## hexagonal ordered W0.5Mo0.5C in P-6m2, (11-20) surface, 5.8 Å thick
r2SCAN results
density of states within about 0.2 eV of the Fermi level: 0.541 states/eV per atom

## rhombohedral VCoNiSi3 in R3m, (11-20) surface, 3.8 Å thick
PBE results
calculated band gap: 0.00 eV

## rhombohedral NiBi2TiS6 in R3, Hg on the Bi site (site 2 of 2), 1/8 substitution
PBE results
remark: not the ground state
net spin moment of the cell: 7 μB
largest spin moment on one atom: 1.062 μB

## monoclinic LiGaCl4 in C2/m
r2SCAN results
calculated smallest direct gap: 3.803 eV

## orthorhombic Ta2O5 in Cmmm, (010) surface, 19.7 Å thick
optB88-vdW results
ionization energy: 5.69 eV

## MoP in P3m1
r2SCAN results
lattice constant a: 3.236 Å
lattice constant c: 3.182 Å

## orthorhombic perovskite SrHfO3 in Pnma
vdW-DF-C09 results
calculated band gap: 4.12 eV
measured: SrHfO3 (Pnma): band gap = 6.1 eV (film, spectroscopic ellipsometry)

## monoclinic WP2 in C2/m, (100) surface, 3.7 Å thick
PET-MAD-S 1.6 (machine-learned potential) results
surface energy: 1.49 J/m2